Calculated properties

Task: estimate the PBEsol+D3(BJ)-ATM result for low quartz (silicon(IV) oxide) (+3% (0001) biaxial strain) (remark: without LO-TO splitting).
Answer: highest zone-center phonon 1135 cm⁻¹
When unstrained SiO2 (P3221) is measured, the highest zone-centre phonon is 1157 cm⁻¹ (1.5 K, infrared reflectivity fit).

Task: estimate the RPBE result for trigonal ordered In0.5Ga0.5P (P3m1) (remark: without LO-TO splitting).
Answer: highest zone-center phonon 334 cm⁻¹
Experimentally, In0.5Ga0.5P (alloy, F-43m) has a highest zone-centre phonon of 372 cm⁻¹ (infrared transmission).

Q: What does PBE+rVV10L give for cubic lead(II) titanate (Pm-3m) (remark: without LO-TO splitting)?
A: The highest zone-center phonon is 474 cm⁻¹.
As measured, PbTiO3 (tetragonal perovskite, P4mm) has a highest zone-centre phonon of 626.8 cm⁻¹ (ceramic, 300 K, unpolarised Raman).

Task: estimate the PBEsol result for hexagonal Pb6Se5Te (P-6m2) (remark: without LO-TO splitting).
Answer: highest zone-center phonon 148 cm⁻¹

Q: What does MACE-MPA-0 (machine-learned potential) give for orthorhombic Ge2ZrNbO6 (Pmm2) (remark: without LO-TO splitting)?
A: The highest zone-center phonon is 757 cm⁻¹.

Task: estimate the PBEsol+D3 result for a nanosheet of CdI2 (cadmium diiodide) (remark: without LO-TO splitting).
Answer: highest zone-center phonon 163 cm⁻¹

Q: What does PBEsol give for monoclinic ordered Zr0.5Hf0.5O2 (P21/c) (uniaxially strained by -1.5% along [001]) (remark: without LO-TO splitting)?
A: The highest zone-center phonon is 782 cm⁻¹.

Task: estimate the PET-MAD-S 1.6 (machine-learned potential) result for rocksalt rubidium hydride (remark: without LO-TO splitting).
Answer: highest zone-center phonon 442 cm⁻¹

Q: What does LDA give for tetragonal AgCu2In (P4/mmm) (remark: without LO-TO splitting)?
A: The highest zone-center phonon is 198 cm⁻¹.

Task: estimate the PBE result for tetragonal ordered Sn0.5Si0.5O2 (I41md) (keeping the SnGeO4 lattice) (remark: without LO-TO splitting).
Answer: highest zone-center phonon 736 cm⁻¹

Q: What does PET-OMat-S+D3(BJ) (machine-learned potential) give for InN (F-43m) (remark: without LO-TO splitting)?
A: The highest zone-center phonon is 448 cm⁻¹.
Measurements on InN (F-43m) find a highest zone-centre phonon of 457 cm⁻¹ (film, Raman scattering).

Q: What does PET-OMAD-S (machine-learned potential) give for monoclinic K2WO4 (potassium orthotungstate) (C2/m) (+1.6% (001) biaxial strain) (remark: without LO-TO splitting)?
A: The highest zone-center phonon is 912 cm⁻¹.
In experiments on unstrained K2WO4 (C2/m), the highest zone-centre phonon is 927 cm⁻¹ (powder, Raman spectroscopy).

Q: What does PBEsol give for trigonal Cs2NaBr3 (P-3m1) (keeping the Cs2NaCl3 lattice) (remark: without LO-TO splitting)?
A: The highest zone-center phonon is 173 cm⁻¹.

Q: What does rVV10 give for hexagonal HgBeS2 (P-6m2) (remark: without LO-TO splitting)?
A: The highest zone-center phonon is 708 cm⁻¹.

Task: estimate the PET-OMAD-S (machine-learned potential) result for zincblende Si0.5Ge0.5 (F-43m) (remark: without LO-TO splitting).
Answer: highest zone-center phonon 402 cm⁻¹
In the lab, Si0.5Ge0.5 (diamond-type random alloy, Fd-3m) shows a highest zone-centre phonon of 490 cm⁻¹ (film, 300 K, Raman scattering).

Task: estimate the PET-OMat-S (machine-learned potential) result for rhombohedral ordered GaTe0.5S0.5 (R-3m) (remark: without LO-TO splitting).
Answer: highest zone-center phonon 142 cm⁻¹